Computed values

Calculations on a sheet of CrPS4 (C2/m) (2 layers) with DFT-LDA yield a theoretical band gap of 0.46 eV. As measured, bulk CrPS4 (C2/m) has an optical gap of 1.4 eV (optical absorption edge).

Calculations on ThTi2O6 (C2/m) with HSE yield a theoretical band gap of 4.61 eV.

Calculations on Ir2RhCo9 (P-62m) with GGA-PBE yield a theoretical band gap of 0.00 eV.

Calculations on BaSrZr₂O₆ (Imm2, #44) with HSE06@PBE yield a theoretical band gap of 5.41 eV.

Calculations on Sc₄InGaAl₂O₁₂ (R3, #146) with HSE yield a theoretical band gap of 5.40 eV.

Calculations on A15 Nb₃Ga with DFT-LDA yield a theoretical band gap of 0.00 eV. In experiments on it, the band gap is 0 eV (A15, a metal, no gap).

Calculations on the (11-20) surface of In2CS (R3m) (9.6 Å film) with WC yield a theoretical band gap of 0.22 eV.

Calculations on Si₄C(100) (I-4m2, #119) (3.5 Å thick) with GGA-PBEsol yield a theoretical band gap of 0.19 eV. In the lab, Si0.8C0.2 (alloy, amorphous) shows a band gap of 2.0 eV (film, plasma-deposited from SiH4 and C2H4).

Calculations on B1 zinc oxide with HSE06+D4 yield a theoretical band gap of 2.47 eV. In the lab, ZnO (P63mc) shows a band gap of 3.35 eV (300 K).

Calculations on W₃MoTe₄Se₄ (Pm, #6) with HSE yield a theoretical band gap of 0.00 eV.

Calculations on Al5InP5As (R3) with HSE06@PBE yield a theoretical band gap of 2.59 eV.

Calculations on Ga₅As₂Sb₃(11-20) (R3m, #160) (6.4 Å thick) with GGA-PBEsol yield a theoretical band gap of 0.24 eV.

Calculations on CuAu-ordered InGaP₂ with HSE yield a theoretical band gap of 1.85 eV. When InGaP2 (alloy, F-43m) is measured, the band gap is 1.9 eV (295 K).

With HSE06@PBE, we obtain for HfSiC₂ (P3m1, #156) a theoretical band gap of 1.60 eV.

Calculations on the (11-20) surface of CdPbSeTe (P3m1) (9.2 Å film) with LAK yield a theoretical band gap of 1.71 eV.

Calculations on a sheet of Al5GaTe2Se4 with HSE06@PBE yield a theoretical band gap of 2.50 eV.

Calculations on the (110) surface of ZrPtSn (F-43m) (9.1 Å film) with r²SCAN yield a theoretical band gap of 0.00 eV.

With HSE, we obtain for a sheet of CdMnBr2Cl2 a theoretical band gap of 4.09 eV.

With AM05, we obtain for ScVMnCo (P4mm, #99) a theoretical band gap of 0.00 eV.

With BLYP, we obtain for the (110) surface of zinc-blende GaN (F-43m) (6.4 Å film) a theoretical band gap of 1.51 eV. In experiments on bulk GaN (zincblende, F-43m), the band gap is 3.28 eV (0 K).

Calculations on a 2D sheet of antimony trisulfide (P-3m1, #164) (thickness of 2 layers) with DFT-LDA yield a theoretical band gap of 0.43 eV. In experiments on bulk Sb2S3 (stibnite, Pnma), the band gap is 1.72 eV.

With r²SCAN, we obtain for Nb₄CoSi(101) (P4/mcc, #124) (3.9 Å thick) a theoretical band gap of 0.00 eV. Measurements on bulk Nb4CoSi (P4/mcc) find a band gap of 0 eV (a metal, no gap).

Calculations on a sheet of ε-GaTe (P-6m2) (2 layers) with PBE+D3(BJ) yield a theoretical band gap of 0.89 eV. As measured, GaTe (C2/m) has a band gap of 1.67 eV (nanostructure, 4 layers, room-temperature photoluminescence peak).

Calculations on Cd₂ZnCl₆ (C2/m, #12) with DFT-LDA yield a theoretical band gap of 3.31 eV.